First-principles data

Within r²SCAN, ScTiSb (P4/nmm) is found to have a maximum local magnetic moment of 0.67 μB, a magnetization of 0.00 T, an unsigned degree of spin polarisation at E$_{F}$ of 0.00 % and a ferromagnetic stabilization energy relative to the lowest competing magnetic order of -17 meV per magnetic atom.
Within r²SCAN, Mn3Al5 (P4/mmm) is found to have a maximum local magnetic moment of 3.05 μB, a magnetization of 0.00 T, an unsigned degree of spin polarisation at E$_{F}$ of 0.00 % and a ferromagnetic stabilization energy relative to the lowest competing magnetic order of -19 meV per magnetic atom.
GdTiO3 (Pnma) was studied in r2SCAN+U, where its maximum local magnetic moment equals 6.83 μB, its magnetization equals 1.18 T and its ferromagnetic stabilization energy relative to the lowest competing magnetic order equals -25 meV per magnetic atom. As measured, it has a saturation moment per atom of 1.2 μB (single crystal, magnetometry).
LaFeRhSi$_{2}$ (P4/nmm, #129) was studied in r²SCAN, where its maximum local magnetic moment equals 2.44 μB, its magnetization equals 0.00 T, its unsigned degree of spin polarisation at E$_{F}$ equals 0.00 % and its ferromagnetic stabilization energy relative to the lowest competing magnetic order equals -64 meV per magnetic atom.
Within r²SCAN, Er$_{5}$Ni$_{2}$In (I4/mcm, #140) (remark: 4f moments left out; the magnetic order is undecided) is found to have a maximum local magnetic moment of 0.03 μB, a magnetization of 0.02 T, an unsigned degree of spin polarisation at E$_{F}$ of 7 % and a ferromagnetic stabilization energy relative to the lowest competing magnetic order of 2 meV per magnetic atom.
Within r2SCAN+U, Mg$_{3}$VO$_{4}$ (I4/mmm, #139) is found to have a maximum local magnetic moment of 2.20 μB, a magnetization of 0.00 T and a ferromagnetic stabilization energy relative to the lowest competing magnetic order of -75 meV per magnetic atom.
La11V4O26 (P-1) was studied in r²SCAN (remark: the magnetic order is undecided), where its maximum local magnetic moment equals 0.36 μB, its magnetization equals 0.02 T and its ferromagnetic stabilization energy relative to the lowest competing magnetic order equals 0.0 meV per magnetic atom.
orthorhombic perovskite GdGaO$_{3}$ was studied in HSE06, where its maximum local magnetic moment equals 6.87 μB, its magnetization equals 0.00 T and its ferromagnetic stabilization energy relative to the lowest competing magnetic order equals -1 meV per magnetic atom.
Within r²SCAN, MnCo$_{5}$Al$_{4}$ (P4/mmm, #123) (remark: the magnetic order is undecided) is found to have a maximum local magnetic moment of 3.16 μB, a magnetization of 0.49 T, an unsigned degree of spin polarisation at E$_{F}$ of 41 % and a ferromagnetic stabilization energy relative to the lowest competing magnetic order of 0.0 meV per magnetic atom.
Ca$_{2}$Mo$_{3}$O$_{8}$ (P-1, #2) was studied in r2SCAN+U (remark: the magnetic order is undecided), where its maximum local magnetic moment equals 1.08 μB and its magnetization equals 0.13 T.
CuMnVO$_{4}$ (Cmcm, #63) was studied in HSE06, where its maximum local magnetic moment equals 4.25 μB, its magnetization equals 0.00 T and its ferromagnetic stabilization energy relative to the lowest competing magnetic order equals -11 meV per magnetic atom.
Within r²SCAN, ZrMn$_{6}$Ga$_{2}$Sn$_{4}$ (P6/mmm, #191) is found to have a maximum local magnetic moment of 3.63 μB, a magnetization of 0.00 T, an unsigned degree of spin polarisation at E$_{F}$ of 0.00 % and a ferromagnetic stabilization energy relative to the lowest competing magnetic order of -16 meV per magnetic atom.